compound	space group	system	theory	remark	result	experimental value
barium zinc fluoride	Cmc2₁, No. 36	-	PET-MAD-S 1.6 (machine-learned potential)	-	E_f -3.45 eV/atom	-
gray tin (elemental tin)	-	-	LDA	without LO-TO splitting	ω_max(Γ) 181 cm-1	Sn (alpha (diamond cubic), Fd-3m): highest zone-centre phonon 196.7 cm⁻¹ (film, 300 K, Raman mapping)
h-tungstia	P6/mmm, No. 191	-	WC	-	calculated energy band gap 0.45 eV	WO3 (hexagonal, P6/mmm): band gap 2.74 eV (nanostructure, UV-vis diffuse reflectance)
CdPb3Te4	Pm-3m	-	PBE	doubtful: the k-mesh, or the interpolation on it, may be too coarse	DOS within ~0.2 eV of E_F 0.083 states/eV per atom	-
Zn3B2Ge3C2	P-6m2	-	PBEsol	-	cell volume per atom 12.8 Å3/atom	-
ordered Si₀.₅Sn₀.₅	Fmmm, No. 69	-3.6% (010) biaxial strain	PBEsol	-	cell volume per atom 27.2 Å3/atom	-
ordered Ga₀.₅InAl₀.₅O₃	R3, No. 146	-	SevenNet-l3i5 (machine-learned potential)	-	bulk modulus 180 GPa	-
Pt2TeSe3	P2/m	+2% biaxial strain in the (001) plane, other dimensions held	PBE+D3(BJ)	-	total energy per atom referenced to zero strain 12.06 meV per atom; average of the two in-plane principal stresses (tension taken as positive) 4.457 GPa	-
ScCdInO₄	R3m, No. 160	at a pressure of 10 GPa	HSE06	-	calculated energy band gap 2.91 eV	-
Cu4SnN4	P-43m	-	PBE	-	DOS within ~0.2 eV of E_F 0.715 states/eV per atom	-
ordered Ga₀.₅Al₀.₅N	P3m1, No. 156	ordered, space group P3m1, 17% unlike pairs	PET-OMat-S (machine-learned potential)	-	cell volume per atom 11.2 Å3/atom	-
ZnGeO₂	Pnma, No. 62	-	rev-vdW-DF2	-	crystallographic density D_x 4.414 g/cm³; mean nearest-neighbour (NN) spacing 1.986 Å; lattice parameter along the a axis 5.611 Å; b-axis lattice constant 4.065 Å; c 11.22 Å; average nearest-neighbor distance at the 4-coordinate Zn site 2.034 Å	-
MnFe2Co8Ni	Cmm2	-3.6% biaxial strain in the (001) plane	PBE	-	DOS within ~0.4 eV of E_F 1.215 states/eV per atom; spin polarization near the Fermi level -38.98 %; largest on-site spin moment 2.667 μB; average of the two in-plane principal stresses (tension taken as positive) -10.26 GPa	-
SrCaAl2O6	P4/mmm	+1.5% uniaxial strain along [001]	PBEsol	-	DOS within ~0.2 eV of E_F 0.639 states/eV per atom	-
Sb₂V₂P₃Cl₃	Pmm2, No. 25	at a pressure of 0.5 GPa	PBEsol	-	magnetic moment 0.39 μB per atom	-
magnesium hafnate	R3m, No. 160	-	r²SCAN	-	modulus of rigidity (Hill average) 24.11 GPa; Hill Young's modulus E_H 68.22 GPa; single-crystal elastic constant C11 237.0 GPa; single-crystal elastic constant C12 119.7 GPa; single-crystal elastic constant C13 75.14 GPa	-
GeSi3O8	C2	-	PBE	-	conduction-band effective mass 0.63 mₑ	-
CoBr2	P-3m1	spins alternating (10-11) planes	LDA	-	calculated energy band gap 0.00 eV	CoBr2 (P-3m1): band gap 3.0 eV (film, 1 layer, scanning tunnelling spectroscopy)
InAu2Sb3	Imm2	-	PBE	-	DOS within ~0.2 eV of E_F 0.461 states/eV per atom	-
RhCu3Al8	C2	-	optB88-vdW	-	calculated energy band gap 0.00 eV	-
ordered Ge₀.₁₂₅Si₀.₈₇₅	Cmm2, No. 35	at a pressure of 1.5 GPa	PET-OMAD-S (machine-learned potential)	-	cell volume per atom 21.1 Å3/atom	-
TaSbO₅	P1, No. 1	ordered, space group P1, 67% unlike pairs	SevenNet-l3i5 (machine-learned potential)	-	E_f -2.03 eV/atom	-
SnCdSeTe	R3m, No. 160	-	PET-OMAD-S (machine-learned potential)	doubtful: it includes the strain energy of another functional's geometry	E_f -0.34 eV/atom	-
SrSc₂ZrO₆	R32, No. 155	-	r²SCAN	-	E_f -3.52 eV/atom	-
tetragonal monostrontium ruthenate	I4/mcm, No. 140	-	PBE	-	cell volume per atom 12.4 Å3/atom	SrRuO3 (Pnma): volume 12.08 Å³/atom (diffraction)
Ge₂NF	Pmn2₁, No. 31	-	LDA	-	E_f -0.82 eV/atom	-
YNiB₄	I4/mmm, No. 139	-	PBE	-	magnetic moment 0.00 μB per atom	-
elemental lead	Fm3̄m, No. 225	-	PBEsol	-	bulk modulus 48 GPa	bulk modulus 42 GPa (adiabatic)
MnCr2O4	Fd-3m	-	PBE	-	largest on-site spin moment 4.199 μB	-
hexagonal gallium monophosphide	-	-	HSE03	-	calculated smallest direct gap 1.915 eV	GaP (P63mc): band gap 2.19 eV (nanostructure, film, 10 K, photoluminescence excitation)
Pd₃Nb₂Se₈	Pbam, No. 55	-	HSE06@PBE	-	calculated smallest direct gap 1.198 eV	-
metallic silver	-	-	CHGNet 0.3.0 (machine-learned potential)	-	modulus of rigidity (Hill average) 16.84 GPa; Hill Young's modulus E_H 46.96 GPa; single-crystal elastic constant C11 87.56 GPa; single-crystal elastic constant C12 66.97 GPa; single-crystal elastic constant C44 23.43 GPa; ν (Hill average) 0.394	shear modulus 29 GPa (fcc), Young's modulus 76 GPa (fcc, annealed), C11 120 GPa (fcc, single crystal, 298 K), C12 93 GPa (single crystal, 300 K), C44 43.7 GPa (single crystal), Poisson's ratio 0.37 (fcc, annealed)